dolomite (calcium magnesium carbonate) | RPBE | static dielectric constant: 8.6; vs measured: static permittivity 6.8 (dolomite, mean value for natural mineral)
rock-salt lithium chloride | B3LYP | volume: 17.3 Å³ per atom; vs measured: volume 17.00 Å³/atom (diffraction)